{"compound": "rhombohedral Sc8C3O", "space_group": "R-3m", "system": "neutral C self-interstitial, 48-site supercell", "method": "PBEsol", "density of states within about 0.4 eV of the Fermi level [states/eV per atom]": 0.668}
{"compound": "cubic Co2Nb", "space_group": "Fd-3m", "system": "Cr substituting for Nb, 1 out of 8", "method": "r2SCAN", "density of states within about 0.4 eV of the Fermi level [states/eV per atom]": 1.062, "spin polarisation near the Fermi level [%]": -11.63, "largest spin moment on one atom [μB]": 3.137}
{"compound": "triclinic Ge2SnSiO8", "space_group": "P-1", "method": "rigid-ion Morse (force field)", "bulk modulus [GPa]": 270}
{"compound": "monoclinic double perovskite NbInSr2O6", "method": "HSE06", "volume [Å³/atom]": 13, "expt.": "volume = 13.35 Å³/atom (diffraction)"}
{"compound": "beta-TaNO", "space_group": "P21/c", "system": "Co substituting for Ta, 1 in 8", "method": "HSE06", "substitution energy [eV]": 8.8}
{"compound": "NbAs", "space_group": "I41md", "system": "Pt substituting for As, 1 in 18", "method": "HSE06", "calculated gap between filled and empty levels [eV]": 0.000}
{"compound": "tetragonal NbCaGe", "space_group": "I4/mmm", "method": "HSE06", "calculated band gap [eV]": 0.0}
{"compound": "Ti3Se4", "space_group": "C2/m", "method": "HSE06", "calculated band gap [eV]": 0.0, "expt.": "band gap = 0 eV (metallic, no gap)"}